Simulation summary

## AlIrO$_{6}$W (space group #149), temperature: 300
Boltzmann equation in PET-MAD, on a structure that the potential relaxed and DFT didn't results
Tr(κ$_{L}$)/3 at 300 K (BTE, ML interatomic potential): 21.61 W m-1 K-1
κ$_{ph}$ at 300 K along the most thermally conductive direction, from the BTE using a machine learning potential (MLP): 21.67 W m-1 K-1
smallest principal value of the MLIP-based BTE lattice thermal conductivity tensor at 300 K: 21.58 W m-1 K-1
κ$_{L}$,max/κ$_{L}$,min at 300 K (MLIP, BTE): 1.00
isotropic average of κ$_{l}$ at 300 K in the absence of isotopic disorder (MLFF-based Boltzmann transport calculation): 21.73 W m-1 K-1
phonon ⟨Γ/ω⟩ at 300 K (MLIP, BTE): 1.00 %

## Ag2HgSiTe4 (space group Pmn21), temperature: 300
Boltzmann equation in PET-MAD, on a structure that the potential relaxed and DFT didn't results
Tr(κ$_{L}$)/3 at 300 K (BTE, ML interatomic potential): 0.67 W m-1 K-1
κ$_{ph}$ at 300 K along the most thermally conductive direction, from the BTE using a machine learning potential (MLP): 0.76 W m-1 K-1
smallest principal value of the MLIP-based BTE lattice thermal conductivity tensor at 300 K: 0.56 W m-1 K-1
κ$_{L}$,max/κ$_{L}$,min at 300 K (MLIP, BTE): 1.36
isotropic average of κ$_{l}$ at 300 K in the absence of isotopic disorder (MLFF-based Boltzmann transport calculation): 0.68 W m-1 K-1
phonon ⟨Γ/ω⟩ at 300 K (MLIP, BTE): 5.80 %

## Na2PbNiO4 (space group I212121), temperature: 300
Boltzmann equation in PET-OMat, on a structure that the potential relaxed and DFT didn't results
Tr(κ$_{L}$)/3 at 300 K (BTE, ML interatomic potential): 2.93 W m-1 K-1
isotropic average of κ$_{l}$ at 300 K in the absence of isotopic disorder (MLFF-based Boltzmann transport calculation): 2.93 W m-1 K-1
phonon ⟨Γ/ω⟩ at 300 K (MLIP, BTE): 2.82 %
κ$_{C}$/(κ$_{P}$ + κ$_{C}$) at 300 K (phonon BTE, ML potential): 20.57 %
fractional four-phonon scattering rate Γ$_{4}$/Γ$_{tot}$ of heat-carrying phonons at 300 K from the Boltzmann transport equation (BTE) using an ML interatomic potential: 3.3 %
cutoff MFP giving half of the total lattice thermal conductivity at 300 K by the BTE with a machine-learned force field: 43.8 nm

## GeN$_{2}$Zn (space group #26), temperature: 300
Boltzmann equation in PET-MAD, on a structure that the potential relaxed and DFT didn't results
Tr(κ$_{L}$)/3 at 300 K (BTE, ML interatomic potential): 75.37 W m-1 K-1
κ$_{ph}$ at 300 K along the most thermally conductive direction, from the BTE using a machine learning potential (MLP): 83.28 W m-1 K-1
smallest principal value of the MLIP-based BTE lattice thermal conductivity tensor at 300 K: 66.90 W m-1 K-1
κ$_{L}$,max/κ$_{L}$,min at 300 K (MLIP, BTE): 1.24
isotropic average of κ$_{l}$ at 300 K in the absence of isotopic disorder (MLFF-based Boltzmann transport calculation): 84.51 W m-1 K-1
phonon ⟨Γ/ω⟩ at 300 K (MLIP, BTE): 0.58 %

## AlSbO3 (space group R-3), temperature: 300
Boltzmann equation in PET-MAD, on a structure that the potential relaxed and DFT didn't results
Tr(κ$_{L}$)/3 at 300 K (BTE, ML interatomic potential): 22.75 W m-1 K-1
isotropic average of κ$_{l}$ at 300 K in the absence of isotopic disorder (MLFF-based Boltzmann transport calculation): 22.88 W m-1 K-1
phonon ⟨Γ/ω⟩ at 300 K (MLIP, BTE): 1.10 %
κ$_{C}$/(κ$_{P}$ + κ$_{C}$) at 300 K (phonon BTE, ML potential): 2.00 %
fractional four-phonon scattering rate Γ$_{4}$/Γ$_{tot}$ of heat-carrying phonons at 300 K from the Boltzmann transport equation (BTE) using an ML interatomic potential: 2.0 %
cutoff MFP giving half of the total lattice thermal conductivity at 300 K by the BTE with a machine-learned force field: 152.7 nm

## ordered In$_{0.5}$Ga$_{0.5}$P (space group #160), temperature: 300
Boltzmann equation in PET-MAD, on a structure that the potential relaxed and DFT didn't results
Tr(κ$_{L}$)/3 at 300 K (BTE, ML interatomic potential): 32.92 W m-1 K-1
κ$_{ph}$ at 300 K along the most thermally conductive direction, from the BTE using a machine learning potential (MLP): 34.82 W m-1 K-1
smallest principal value of the MLIP-based BTE lattice thermal conductivity tensor at 300 K: 29.14 W m-1 K-1
κ$_{L}$,max/κ$_{L}$,min at 300 K (MLIP, BTE): 1.20
isotropic average of κ$_{l}$ at 300 K in the absence of isotopic disorder (MLFF-based Boltzmann transport calculation): 33.58 W m-1 K-1
phonon ⟨Γ/ω⟩ at 300 K (MLIP, BTE): 0.60 %

## Al$_{2}$O$_{9}$Y$_{4}$ (space group #14), temperature: 300
Boltzmann equation in PET-MAD, on a structure that the potential relaxed and DFT didn't results
Tr(κ$_{L}$)/3 at 300 K (BTE, ML interatomic potential): 3.11 W m-1 K-1
κ$_{ph}$ at 300 K along the most thermally conductive direction, from the BTE using a machine learning potential (MLP): 3.80 W m-1 K-1
smallest principal value of the MLIP-based BTE lattice thermal conductivity tensor at 300 K: 2.55 W m-1 K-1
κ$_{L}$,max/κ$_{L}$,min at 300 K (MLIP, BTE): 1.49
isotropic average of κ$_{l}$ at 300 K in the absence of isotopic disorder (MLFF-based Boltzmann transport calculation): 3.11 W m-1 K-1
phonon ⟨Γ/ω⟩ at 300 K (MLIP, BTE): 2.59 %

## O$_{3}$PbTi (space group #36), temperature: 300
Boltzmann equation in PET-MAD, on a structure that the potential relaxed and DFT didn't results
Tr(κ$_{L}$)/3 at 300 K (BTE, ML interatomic potential): 3.97 W m-1 K-1
κ$_{ph}$ at 300 K along the most thermally conductive direction, from the BTE using a machine learning potential (MLP): 7.16 W m-1 K-1
smallest principal value of the MLIP-based BTE lattice thermal conductivity tensor at 300 K: 2.03 W m-1 K-1
κ$_{L}$,max/κ$_{L}$,min at 300 K (MLIP, BTE): 3.53
isotropic average of κ$_{l}$ at 300 K in the absence of isotopic disorder (MLFF-based Boltzmann transport calculation): 3.99 W m-1 K-1
phonon ⟨Γ/ω⟩ at 300 K (MLIP, BTE): 3.18 %
observed: O3PbTi (P4mm): thermal conductivity = 2 W/(m K) (single crystal)

## HfO$_{4}$Sn (space group #65), temperature: 300, grain: 20
Boltzmann equation in PET-MAD, on a structure that the potential relaxed and DFT didn't results
Tr(κ$_{L}$)/3 at 300 K (BTE, ML interatomic potential): 32.01 W m-1 K-1
κ$_{ph}$ at 300 K along the most thermally conductive direction, from the BTE using a machine learning potential (MLP): 44.71 W m-1 K-1
smallest principal value of the MLIP-based BTE lattice thermal conductivity tensor at 300 K: 24.69 W m-1 K-1
κ$_{L}$,max/κ$_{L}$,min at 300 K (MLIP, BTE): 1.81
isotropic average of κ$_{l}$ at 300 K in the absence of isotopic disorder (MLFF-based Boltzmann transport calculation): 32.65 W m-1 K-1
phonon ⟨Γ/ω⟩ at 300 K (MLIP, BTE): 1.04 %

## CaGa$_{2}$GeN$_{4}$ (space group #31), temperature: 300
Boltzmann equation in PET-MAD, on a structure that the potential relaxed and DFT didn't results
Tr(κ$_{L}$)/3 at 300 K (BTE, ML interatomic potential): 25.73 W m-1 K-1
κ$_{ph}$ at 300 K along the most thermally conductive direction, from the BTE using a machine learning potential (MLP): 30.97 W m-1 K-1
smallest principal value of the MLIP-based BTE lattice thermal conductivity tensor at 300 K: 19.99 W m-1 K-1
κ$_{L}$,max/κ$_{L}$,min at 300 K (MLIP, BTE): 1.55
isotropic average of κ$_{l}$ at 300 K in the absence of isotopic disorder (MLFF-based Boltzmann transport calculation): 26.61 W m-1 K-1
phonon ⟨Γ/ω⟩ at 300 K (MLIP, BTE): 0.72 %

## GeO$_{2}$ (space group #62), temperature: 300
Boltzmann equation in PET-MAD, on a structure that the potential relaxed and DFT didn't results
Tr(κ$_{L}$)/3 at 300 K (BTE, ML interatomic potential): 26.00 W m-1 K-1
κ$_{ph}$ at 300 K along the most thermally conductive direction, from the BTE using a machine learning potential (MLP): 41.69 W m-1 K-1
smallest principal value of the MLIP-based BTE lattice thermal conductivity tensor at 300 K: 15.25 W m-1 K-1
κ$_{L}$,max/κ$_{L}$,min at 300 K (MLIP, BTE): 2.73
isotropic average of κ$_{l}$ at 300 K in the absence of isotopic disorder (MLFF-based Boltzmann transport calculation): 27.18 W m-1 K-1
phonon ⟨Γ/ω⟩ at 300 K (MLIP, BTE): 0.90 %
observed: GeO2 (P42/mnm): thermal conductivity = 52.9 W/(m K) (film, 1100 nm, along c, 300 K, time-domain thermoreflectance)

## O$_{8}$PdSn$_{3}$ (space group #65), temperature: 300
Boltzmann equation in PET-MAD, on a structure that the potential relaxed and DFT didn't results
Tr(κ$_{L}$)/3 at 300 K (BTE, ML interatomic potential): 30.98 W m-1 K-1
κ$_{ph}$ at 300 K along the most thermally conductive direction, from the BTE using a machine learning potential (MLP): 42.55 W m-1 K-1
smallest principal value of the MLIP-based BTE lattice thermal conductivity tensor at 300 K: 24.45 W m-1 K-1
κ$_{L}$,max/κ$_{L}$,min at 300 K (MLIP, BTE): 1.74
isotropic average of κ$_{l}$ at 300 K in the absence of isotopic disorder (MLFF-based Boltzmann transport calculation): 32.76 W m-1 K-1
phonon ⟨Γ/ω⟩ at 300 K (MLIP, BTE): 0.64 %

## InBr3 (space group R-3m), temperature: 300
Boltzmann equation in PET-MAD, on a structure that the potential relaxed and DFT didn't results
Tr(κ$_{L}$)/3 at 300 K (BTE, ML interatomic potential): 0.81 W m-1 K-1
κ$_{ph}$ at 300 K along the most thermally conductive direction, from the BTE using a machine learning potential (MLP): 1.34 W m-1 K-1
smallest principal value of the MLIP-based BTE lattice thermal conductivity tensor at 300 K: 0.55 W m-1 K-1
κ$_{L}$,max/κ$_{L}$,min at 300 K (MLIP, BTE): 2.46
isotropic average of κ$_{l}$ at 300 K in the absence of isotopic disorder (MLFF-based Boltzmann transport calculation): 0.81 W m-1 K-1
phonon ⟨Γ/ω⟩ at 300 K (MLIP, BTE): 3.84 %

## calcite-type AlBO$_{3}$, temperature: 300
Boltzmann equation in PET-MAD, on a structure that the potential relaxed and DFT didn't results
Tr(κ$_{L}$)/3 at 300 K (BTE, ML interatomic potential): 40.60 W m-1 K-1
κ$_{ph}$ at 300 K along the most thermally conductive direction, from the BTE using a machine learning potential (MLP): 41.00 W m-1 K-1
smallest principal value of the MLIP-based BTE lattice thermal conductivity tensor at 300 K: 39.81 W m-1 K-1
κ$_{L}$,max/κ$_{L}$,min at 300 K (MLIP, BTE): 1.03
isotropic average of κ$_{l}$ at 300 K in the absence of isotopic disorder (MLFF-based Boltzmann transport calculation): 41.18 W m-1 K-1
phonon ⟨Γ/ω⟩ at 300 K (MLIP, BTE): 0.59 %

## Sb$_{2}$Sr$_{2}$Zn (space group #36), temperature: 300
Boltzmann equation in PET-MAD, on a structure that the potential relaxed and DFT didn't results
Tr(κ$_{L}$)/3 at 300 K (BTE, ML interatomic potential): 1.05 W m-1 K-1
κ$_{ph}$ at 300 K along the most thermally conductive direction, from the BTE using a machine learning potential (MLP): 1.47 W m-1 K-1
smallest principal value of the MLIP-based BTE lattice thermal conductivity tensor at 300 K: 0.71 W m-1 K-1
κ$_{L}$,max/κ$_{L}$,min at 300 K (MLIP, BTE): 2.07
isotropic average of κ$_{l}$ at 300 K in the absence of isotopic disorder (MLFF-based Boltzmann transport calculation): 1.06 W m-1 K-1
phonon ⟨Γ/ω⟩ at 300 K (MLIP, BTE): 3.04 %
observed: Sb2Sr2Zn (P63/mmc): thermal conductivity = 0.63 W/(m K) (polycrystal, 280 K, less the electrons' part, PPMS four-probe thermal transport)

## GeHfO$_{4}$ (space group #88), temperature: 300, grain: 20
Boltzmann equation in PET-MAD, on a structure that the potential relaxed and DFT didn't results
Tr(κ$_{L}$)/3 at 300 K (BTE, ML interatomic potential): 11.97 W m-1 K-1
κ$_{ph}$ at 300 K along the most thermally conductive direction, from the BTE using a machine learning potential (MLP): 13.72 W m-1 K-1
smallest principal value of the MLIP-based BTE lattice thermal conductivity tensor at 300 K: 8.47 W m-1 K-1
κ$_{L}$,max/κ$_{L}$,min at 300 K (MLIP, BTE): 1.62
isotropic average of κ$_{l}$ at 300 K in the absence of isotopic disorder (MLFF-based Boltzmann transport calculation): 12.10 W m-1 K-1
phonon ⟨Γ/ω⟩ at 300 K (MLIP, BTE): 1.13 %

## BaBr$_{3}$Cl$_{11}$W$_{6}$ (space group #146), temperature: 300
Boltzmann equation in PET-MAD, on a structure that the potential relaxed and DFT didn't results
Tr(κ$_{L}$)/3 at 300 K (BTE, ML interatomic potential): 0.35 W m-1 K-1
κ$_{ph}$ at 300 K along the most thermally conductive direction, from the BTE using a machine learning potential (MLP): 0.38 W m-1 K-1
smallest principal value of the MLIP-based BTE lattice thermal conductivity tensor at 300 K: 0.28 W m-1 K-1
κ$_{L}$,max/κ$_{L}$,min at 300 K (MLIP, BTE): 1.37
isotropic average of κ$_{l}$ at 300 K in the absence of isotopic disorder (MLFF-based Boltzmann transport calculation): 0.35 W m-1 K-1
phonon ⟨Γ/ω⟩ at 300 K (MLIP, BTE): 3.19 %

## rhombohedral AlLaO$_{3}$ (space group #167), temperature: 300
Boltzmann equation in PET-MAD, on a structure that the potential relaxed and DFT didn't results
Tr(κ$_{L}$)/3 at 300 K (BTE, ML interatomic potential): 11.83 W m-1 K-1
κ$_{ph}$ at 300 K along the most thermally conductive direction, from the BTE using a machine learning potential (MLP): 12.92 W m-1 K-1
smallest principal value of the MLIP-based BTE lattice thermal conductivity tensor at 300 K: 11.29 W m-1 K-1
κ$_{L}$,max/κ$_{L}$,min at 300 K (MLIP, BTE): 1.14
isotropic average of κ$_{l}$ at 300 K in the absence of isotopic disorder (MLFF-based Boltzmann transport calculation): 11.84 W m-1 K-1
phonon ⟨Γ/ω⟩ at 300 K (MLIP, BTE): 2.07 %
observed: thermal conductivity = 9 W/(m K) (295 K)

## ordered Mg$_{0.5}$Zn$_{0.5}$S (space group #160), temperature: 300
Boltzmann equation in PET-MAD, on a structure that the potential relaxed and DFT didn't results
Tr(κ$_{L}$)/3 at 300 K (BTE, ML interatomic potential): 18.43 W m-1 K-1
κ$_{ph}$ at 300 K along the most thermally conductive direction, from the BTE using a machine learning potential (MLP): 19.80 W m-1 K-1
smallest principal value of the MLIP-based BTE lattice thermal conductivity tensor at 300 K: 15.69 W m-1 K-1
κ$_{L}$,max/κ$_{L}$,min at 300 K (MLIP, BTE): 1.26
isotropic average of κ$_{l}$ at 300 K in the absence of isotopic disorder (MLFF-based Boltzmann transport calculation): 19.37 W m-1 K-1
phonon ⟨Γ/ω⟩ at 300 K (MLIP, BTE): 0.99 %

## hexagonal Mg2BN2Cl (space group P-6m2), temperature: 300
Boltzmann equation in PET-MAD, on a structure that the potential relaxed and DFT didn't results
Tr(κ$_{L}$)/3 at 300 K (BTE, ML interatomic potential): 11.15 W m-1 K-1
κ$_{ph}$ at 300 K along the most thermally conductive direction, from the BTE using a machine learning potential (MLP): 13.21 W m-1 K-1
smallest principal value of the MLIP-based BTE lattice thermal conductivity tensor at 300 K: 7.04 W m-1 K-1
κ$_{L}$,max/κ$_{L}$,min at 300 K (MLIP, BTE): 1.88
isotropic average of κ$_{l}$ at 300 K in the absence of isotopic disorder (MLFF-based Boltzmann transport calculation): 11.78 W m-1 K-1
phonon ⟨Γ/ω⟩ at 300 K (MLIP, BTE): 1.25 %

## B$_{3}$GeK (space group #58), temperature: 300
Boltzmann equation in PET-MAD, on a structure that the potential relaxed and DFT didn't results
Tr(κ$_{L}$)/3 at 300 K (BTE, ML interatomic potential): 10.83 W m-1 K-1
κ$_{ph}$ at 300 K along the most thermally conductive direction, from the BTE using a machine learning potential (MLP): 12.24 W m-1 K-1
smallest principal value of the MLIP-based BTE lattice thermal conductivity tensor at 300 K: 9.93 W m-1 K-1
κ$_{L}$,max/κ$_{L}$,min at 300 K (MLIP, BTE): 1.23
isotropic average of κ$_{l}$ at 300 K in the absence of isotopic disorder (MLFF-based Boltzmann transport calculation): 11.45 W m-1 K-1
phonon ⟨Γ/ω⟩ at 300 K (MLIP, BTE): 0.75 %

## Be$_{3}$Te$_{4}$Zn (space group #121), temperature: 300
Boltzmann equation in PET-MAD, on a structure that the potential relaxed and DFT didn't results
Tr(κ$_{L}$)/3 at 300 K (BTE, ML interatomic potential): 22.93 W m-1 K-1
κ$_{ph}$ at 300 K along the most thermally conductive direction, from the BTE using a machine learning potential (MLP): 23.92 W m-1 K-1
smallest principal value of the MLIP-based BTE lattice thermal conductivity tensor at 300 K: 20.94 W m-1 K-1
κ$_{L}$,max/κ$_{L}$,min at 300 K (MLIP, BTE): 1.14
isotropic average of κ$_{l}$ at 300 K in the absence of isotopic disorder (MLFF-based Boltzmann transport calculation): 25.19 W m-1 K-1
phonon ⟨Γ/ω⟩ at 300 K (MLIP, BTE): 0.49 %

## CaNb$_{2}$O$_{4}$ (space group #57), temperature: 300
Boltzmann equation in PET-MAD, on a structure that the potential relaxed and DFT didn't results
Tr(κ$_{L}$)/3 at 300 K (BTE, ML interatomic potential): 15.44 W m-1 K-1
κ$_{ph}$ at 300 K along the most thermally conductive direction, from the BTE using a machine learning potential (MLP): 21.98 W m-1 K-1
smallest principal value of the MLIP-based BTE lattice thermal conductivity tensor at 300 K: 6.58 W m-1 K-1
κ$_{L}$,max/κ$_{L}$,min at 300 K (MLIP, BTE): 3.34
isotropic average of κ$_{l}$ at 300 K in the absence of isotopic disorder (MLFF-based Boltzmann transport calculation): 15.59 W m-1 K-1
phonon ⟨Γ/ω⟩ at 300 K (MLIP, BTE): 0.66 %

## Ba3Lu4O9 (space group R3), temperature: 300
Boltzmann equation in PET-MAD, on a structure that the potential relaxed and DFT didn't results
Tr(κ$_{L}$)/3 at 300 K (BTE, ML interatomic potential): 1.49 W m-1 K-1
κ$_{ph}$ at 300 K along the most thermally conductive direction, from the BTE using a machine learning potential (MLP): 1.64 W m-1 K-1
smallest principal value of the MLIP-based BTE lattice thermal conductivity tensor at 300 K: 1.41 W m-1 K-1
κ$_{L}$,max/κ$_{L}$,min at 300 K (MLIP, BTE): 1.17
isotropic average of κ$_{l}$ at 300 K in the absence of isotopic disorder (MLFF-based Boltzmann transport calculation): 1.49 W m-1 K-1
phonon ⟨Γ/ω⟩ at 300 K (MLIP, BTE): 5.62 %

## Mg$_{3}$O$_{4}$V (space group #221), temperature: 300
Boltzmann equation in PET-OMat, on a structure that the potential relaxed and DFT didn't results
remark: without scattering by spins
Tr(κ$_{L}$)/3 at 300 K (BTE, ML interatomic potential): 26.98 W m-1 K-1
κ$_{ph}$ at 300 K along the most thermally conductive direction, from the BTE using a machine learning potential (MLP): 26.98 W m-1 K-1
smallest principal value of the MLIP-based BTE lattice thermal conductivity tensor at 300 K: 26.98 W m-1 K-1
κ$_{L}$,max/κ$_{L}$,min at 300 K (MLIP, BTE): 1.00
isotropic average of κ$_{l}$ at 300 K in the absence of isotopic disorder (MLFF-based Boltzmann transport calculation): 28.03 W m-1 K-1
a-axis lattice thermal conductivity at 300 K (BTE, machine-learned potential): 26.98 W m-1 K-1

## Br$_{2}$Cl$_{2}$Cs$_{2}$Mg (space group #139), temperature: 300
Boltzmann equation in PET-MAD, on a structure that the potential relaxed and DFT didn't results
Tr(κ$_{L}$)/3 at 300 K (BTE, ML interatomic potential): 1.02 W m-1 K-1
κ$_{ph}$ at 300 K along the most thermally conductive direction, from the BTE using a machine learning potential (MLP): 1.29 W m-1 K-1
smallest principal value of the MLIP-based BTE lattice thermal conductivity tensor at 300 K: 0.46 W m-1 K-1
κ$_{L}$,max/κ$_{L}$,min at 300 K (MLIP, BTE): 2.79
isotropic average of κ$_{l}$ at 300 K in the absence of isotopic disorder (MLFF-based Boltzmann transport calculation): 1.02 W m-1 K-1
phonon ⟨Γ/ω⟩ at 300 K (MLIP, BTE): 6.56 %

## Cu$_{2}$GeHgS$_{2}$Se$_{2}$ (space group #42), temperature: 300
Boltzmann equation in PET-MAD, on a structure that the potential relaxed and DFT didn't results
Tr(κ$_{L}$)/3 at 300 K (BTE, ML interatomic potential): 1.42 W m-1 K-1
κ$_{ph}$ at 300 K along the most thermally conductive direction, from the BTE using a machine learning potential (MLP): 1.49 W m-1 K-1
smallest principal value of the MLIP-based BTE lattice thermal conductivity tensor at 300 K: 1.29 W m-1 K-1
κ$_{L}$,max/κ$_{L}$,min at 300 K (MLIP, BTE): 1.16
isotropic average of κ$_{l}$ at 300 K in the absence of isotopic disorder (MLFF-based Boltzmann transport calculation): 1.43 W m-1 K-1
phonon ⟨Γ/ω⟩ at 300 K (MLIP, BTE): 4.10 %

## Ge$_{2}$O$_{5}$Pt (space group #62), temperature: 300
Boltzmann equation in PET-MAD, on a structure that the potential relaxed and DFT didn't results
Tr(κ$_{L}$)/3 at 300 K (BTE, ML interatomic potential): 5.28 W m-1 K-1
κ$_{ph}$ at 300 K along the most thermally conductive direction, from the BTE using a machine learning potential (MLP): 10.88 W m-1 K-1
smallest principal value of the MLIP-based BTE lattice thermal conductivity tensor at 300 K: 1.59 W m-1 K-1
κ$_{L}$,max/κ$_{L}$,min at 300 K (MLIP, BTE): 6.83
isotropic average of κ$_{l}$ at 300 K in the absence of isotopic disorder (MLFF-based Boltzmann transport calculation): 5.44 W m-1 K-1
phonon ⟨Γ/ω⟩ at 300 K (MLIP, BTE): 1.95 %

## La3BiMgSi3O13 (space group P21), temperature: 300
Boltzmann equation in PET-MAD, on a structure that the potential relaxed and DFT didn't results
Tr(κ$_{L}$)/3 at 300 K (BTE, ML interatomic potential): 1.12 W m-1 K-1
κ$_{ph}$ at 300 K along the most thermally conductive direction, from the BTE using a machine learning potential (MLP): 1.18 W m-1 K-1
smallest principal value of the MLIP-based BTE lattice thermal conductivity tensor at 300 K: 1.04 W m-1 K-1
κ$_{L}$,max/κ$_{L}$,min at 300 K (MLIP, BTE): 1.13
isotropic average of κ$_{l}$ at 300 K in the absence of isotopic disorder (MLFF-based Boltzmann transport calculation): 1.13 W m-1 K-1
phonon ⟨Γ/ω⟩ at 300 K (MLIP, BTE): 4.79 %

## MgNiO$_{2}$ (space group #166), temperature: 300
Boltzmann equation in PET-OMat, on a structure that the potential relaxed and DFT didn't results
Tr(κ$_{L}$)/3 at 300 K (BTE, ML interatomic potential): 21.21 W m-1 K-1
κ$_{ph}$ at 300 K along the most thermally conductive direction, from the BTE using a machine learning potential (MLP): 22.34 W m-1 K-1
smallest principal value of the MLIP-based BTE lattice thermal conductivity tensor at 300 K: 18.93 W m-1 K-1
κ$_{L}$,max/κ$_{L}$,min at 300 K (MLIP, BTE): 1.18
isotropic average of κ$_{l}$ at 300 K in the absence of isotopic disorder (MLFF-based Boltzmann transport calculation): 22.24 W m-1 K-1
phonon ⟨Γ/ω⟩ at 300 K (MLIP, BTE): 1.31 %

## K$_{2}$NaNi$_{3}$O$_{6}$ (space group #2), temperature: 300
Boltzmann equation in PET-OMat, on a structure that the potential relaxed and DFT didn't results
Tr(κ$_{L}$)/3 at 300 K (BTE, ML interatomic potential): 2.17 W m-1 K-1
κ$_{ph}$ at 300 K along the most thermally conductive direction, from the BTE using a machine learning potential (MLP): 4.65 W m-1 K-1
smallest principal value of the MLIP-based BTE lattice thermal conductivity tensor at 300 K: 0.78 W m-1 K-1
κ$_{L}$,max/κ$_{L}$,min at 300 K (MLIP, BTE): 5.99
isotropic average of κ$_{l}$ at 300 K in the absence of isotopic disorder (MLFF-based Boltzmann transport calculation): 2.21 W m-1 K-1
phonon ⟨Γ/ω⟩ at 300 K (MLIP, BTE): 3.70 %

## O$_{2}$VZn (space group #156), temperature: 300
Boltzmann equation in PET-OMat, on a structure that the potential relaxed and DFT didn't results
Tr(κ$_{L}$)/3 at 300 K (BTE, ML interatomic potential): 7.31 W m-1 K-1
κ$_{ph}$ at 300 K along the most thermally conductive direction, from the BTE using a machine learning potential (MLP): 7.88 W m-1 K-1
smallest principal value of the MLIP-based BTE lattice thermal conductivity tensor at 300 K: 6.16 W m-1 K-1
κ$_{L}$,max/κ$_{L}$,min at 300 K (MLIP, BTE): 1.28
isotropic average of κ$_{l}$ at 300 K in the absence of isotopic disorder (MLFF-based Boltzmann transport calculation): 7.41 W m-1 K-1
phonon ⟨Γ/ω⟩ at 300 K (MLIP, BTE): 3.52 %